DFT results

crystal, space group, case, theory, remark, result, lab value
VCo3, "Pm-3m, cubic", +1.6% biaxial strain in the (001) plane, DFT-LDA, -, average volume per atom 10.3 A^3/atom, unstrained VCo3 (P6/mmm): volume = 11.21 Å³/atom (diffraction)
Zr2SiC, "P63/mmc, hexagonal", -, rVV10, -, "near-Fermi-level density of states (DOS, window half-width ≈ 0.2 eV) 0.373 states/eV per atom", -
CdAsP, "C2, monoclinic", -, DFT (PBEsol), -, heat of formation 0.11 eV/atom, -
Hg3ZnTe4, "Fmm2, orthorhombic", -, MACE-MPA-0 (machine-learned potential), -, average volume per atom 35.1 A^3/atom, -
Nb3MoRu2, "P4/mmm, tetragonal", +1% biaxial strain in the (001) plane, DFT (PBEsol), -, "near-Fermi-level density of states (DOS, window half-width ≈ 0.2 eV) 0.798 states/eV per atom; strain energy 3.488 meV per atom; average in-plane stress (tensile positive) 4.049 GPa", -
Ni5AgIn9, P31m, -, HSE06 hybrid DFT, -, heat of formation -0.21 eV/atom, -
Ti4PtNiAl6, "Imm2, orthorhombic", -, OFR2, doubtful: it includes the strain energy of another functional's geometry, heat of formation -0.55 eV/atom, -
V2CO, "P63/mmc, hexagonal", -, r2SCAN meta-GGA, -, average volume per atom 9.1 A^3/atom, -
Si4CSn3, "R3m, rhombohedral", at 1 GPa, DFT (PBEsol), -, "near-Fermi-level density of states (DOS, window half-width ≈ 0.2 eV) 0.223 states/eV per atom", -
Mg3HgZnTe5, "R3m, rhombohedral", -, DFT (PBEsol), -, harmonic average of the effective mass of holes over crystal directions 0.202 m0, -
C11H15CuCl2N2O2, "P1, triclinic", on the lattice of C11H15AuCl2N2O2, r²SCAN+D3(BJ)-ATM, -, harmonic average of the effective mass of holes over crystal directions 3.936 m0, -
V3Rh3Co2, "Immm, orthorhombic", -, PET-OMat-S (machine-learned potential), without LO-TO splitting, highest optical phonon frequency at Γ 233 cm^-1, -
Li2MgCl4, Cmmm, on the lattice of Li2MgBr4, RS-DDH, -, theoretical VBM–CBM gap 8.32 eV, -
BaMoAsO6, "P-31c, trigonal", -, r2SCAN meta-GGA, -, average volume per atom 14.5 A^3/atom, -
Si, P42/mnm, -, r2SCAN meta-GGA, -, average volume per atom 22.9 A^3/atom, "Si (Fd-3m): volume = 20.02 Å³/atom (298 K, diffraction)"
CoPt5, "P4/mmm, tetragonal", -, EAM (force field), -, average volume per atom 14.3 A^3/atom, -